Simulation summary

- CaZn10Al2 in Fmmm: phonons alone in r²SCAN, at 300 K mean free path of electrons at 300 K in r2SCAN, with any correction for spin-orbit coupling 10.5 nm, phonon-limited resistivity at 300 K 16.84 μΩ cm
- rhombohedral Sc2Co3Cu (01-15) surface in R-3m: DFT-r2SCAN surface energy 2.00 J/m2
- σ-dinickel diphosphate in P21/c: r²SCAN+U (remark: without scattering by spins) lattice thermal conductivity along a at 300 K by the Boltzmann equation in r2SCAN+U 3.32 W/(m K), lattice thermal conductivity along b at 300 K by the Boltzmann equation in r2SCAN+U 3.43 W/(m K), lattice thermal conductivity along c at 300 K by the Boltzmann equation in r2SCAN+U 3.18 W/(m K), lattice thermal conductivity in its best direction at 300 K by the Boltzmann equation in r2SCAN+U 3.49 W/(m K), mean lattice thermal conductivity with one isotope of each element at 300 K by the Boltzmann equation in r2SCAN+U 3.34 W/(m K)
- tetragonal zinc tin antimonide (ZnSnSb2) in I-42d: r²SCAN+rVV10 volume 31.1 Å³/atom
- monoclinic Sr2GdBiO6 in P21/c: DFT-r2SCAN formation energy -2.63 eV/atom
- hexagonal Pb5V3O12 in P63/m: DFT-HSE06 calculated least direct gap 1.34 eV
- A15 Mo3Si in Pm-3n: r²SCAN, at 300 K with vibrations volume at 300 K with vibrations by r2SCAN 14.66 Å³ per atom [measured: volume = 14.58 Å³/atom (diffraction)]
- orthorhombic Au2(SeO3)2(SeO4) in Cmc21: r²SCAN+rVV10 density 6.03 g/cm³, energy above competing phases 8 meV/atom, cohesive energy 3.48 eV/atom
- monoclinic Rb2TeS4 in C2/m: DFT-r2SCAN lattice thermal conductivity in its best direction at 300 K by the Boltzmann equation in r2SCAN 1.56 W/(m K)
- Gd3YV4O16 in C222: DFT-r2SCAN (remark: the magnetic order is undecided) largest atomic moment 6.88 μB, magnetisation 0.25 T, lead of parallel spins over the best other order -1 meV per magnetic atom
- Rh7Pt2 in P-31m: rev-vdW-DF2 formation energy -0.01 eV/atom
- monoclinic ThSn2O6 in C2/m: DFT-r2SCAN shear modulus 62 GPa, Young's modulus 164 GPa
- monoclinic Mg3Ga2Se6 in C2: DFT-HSE06 magnetic moment 0.00 μB/atom
- MnAl4 in I4/m: r²SCAN, with a core hole mean Al 2p3/2 binding energy with a core hole 72.45 eV, range of the Al 2p3/2 binding energies over the sites 0.00 eV
- tetragonal CdZnSn2As4 in I-4: HSE06+D3 calculated least direct gap 0.66 eV, calculated band gap with spin-orbit coupling 0.54 eV, density 5.76 g/cm³, energy above competing phases 5 meV/atom
- tetragonal BeCdSn2P4 (101) surface in I-4: r²SCAN+rVV10 (remark: may be polar) surface energy 1.04 J/m2